[r2SCAN meta-GGA] Sc2PdGe in P2_1/m, No. 11: net magnetic moment = 0.00 μB per atom
[r2SCAN+U] RuWO4 in P-421m: shear modulus = 104 GPa, Young's modulus = 278 GPa
[HSE06 hybrid DFT] GeO2 in Pnma, No. 62: calculated least direct gap = 4.20 eV, density = 6.02 g/cm³, energy above competing phases = 31 meV/atom [experiment: GeO2 (rutile, P42/mnm): band gap 4.68 eV (10 K, optical absorption); GeO2 (tetragonal, P42/mnm): density 6.239 g/cm³ (298 K)]
[r2SCAN meta-GGA] NbMoMnB2 in P4/mbm: shear modulus = 179 GPa, Young's modulus = 433 GPa
[r2SCAN meta-GGA] YFe in I4_1/amd, No. 141: net magnetic moment = 0.00 μB per atom
[r2SCAN meta-GGA] Al2SiO5 in Imm2, No. 44: shear modulus = 49 GPa, Young's modulus = 115 GPa [experiment: Al2SiO5 (sillimanite, Pnma): shear modulus 92.9 GPa, Young's modulus 235.9 GPa]
[r2SCAN meta-GGA] W3MnCo4B4 in Pm, No. 6, (100) face: surface energy = 3.35 J/m²
[r2SCAN+DMFT at 600 K with a fixed double counting] NiTi7N8 in P21/m, double counting: fixed, bands: r2scan, kelvin: 600: magnetic ions' share of the states at the poorer edge of the gap by DMFT, taken as 0 if there is no gap or a wide band sets it = 0.00 %
[r2SCAN meta-GGA] Ag2ScRuO5 in C2/m, No. 12: volume = 12.8 Å³ per atom
[r2SCAN+U+rVV10] TiSbO2 in C222_1, No. 20: calculated band gap = 0.00 eV
[r2SCAN+rVV10] ZnGaPS in Pbcn, No. 60: volume = 21.1 Å³ per atom
[HSE06 hybrid DFT] BaAcZrNbON4 in P4mm, No. 99: calculated band gap = 0.00 eV